Task: estimate the PET-OMAD-S (machine-learned potential) result for Zn3GaN (Pm-3m).
Answer: volume 14 Å³/atom

In experiments on MnPt (P4/mmm), the volume is 14.66 Å³/atom (diffraction).
Task: estimate the DFT (PBEsol) result for CuAu-I-type MnPt (remark: not the ground state).
Answer: volume 14 Å³/atom

Q: What does MACE-MPA-0 (machine-learned potential) give for CdZnSnO4 (Imma)?
A: The volume is 13 Å³/atom.

Task: estimate the CHGNet 0.3.0 (machine-learned potential) result for HfVO4 (P2_1) (remark: doubtful: it relaxed to a cell whose proportions differ from the given one's by over 8%).
Answer: volume 11 Å³/atom

In the lab, Na2GeO3 (Cmc21) shows a volume of 13.78 Å³/atom (diffraction).
Q: What does DFT (PBEsol) give for Na2GeO3 (Cmc2_1)?
A: The volume is 14 Å³/atom.

Task: estimate the DFT (PBEsol) result for RuCo (Cm) (-4.5% uniaxial strain along [001]).
Answer: volume 11 Å³/atom

Task: estimate the MACE-MPA-0 (machine-learned potential) result for Hf2Ti2NbN5 (Imm2).
Answer: volume 11 Å³/atom

Q: What does MACE-MPA-0+D3(BJ) (machine-learned potential) give for GaNbC2 (P6_3mc)?
A: The volume is 13 Å³/atom.